Q: What does r²SCAN give for the (111) surface plane of Cu3Au-type TaIr$_{3}$ (6.8 Å film)?
A: The DOS within ~0.2 eV of E$_{F}$ is 0.813 states/eV per atom.

Task: estimate the PBE+D3(BJ) result for a sheet of BiSb3Te6 (space group Pm) (2 layers).
Answer: theoretical band-gap energy 0.42 eV
Measurements on bulk BiSb3Te6 (alloy, R-3m) find a band gap of 0.17 eV (FTIR absorption edge).

Task: estimate the PET-OMat-S (machine-learned potential) result for the (100) surface plane of Fe$_{2}$ZrSi$_{2}$ (space group I4/mmm) (5.7 Å film).
Answer: surface energy 2.49 J/m^2

Task: estimate the LDA result for the (010) surface plane of Ag$_{2}$Ni$_{3}$Sn$_{2}$ (space group Cm) (10.0 Å film).
Answer: work function φ 4.77 eV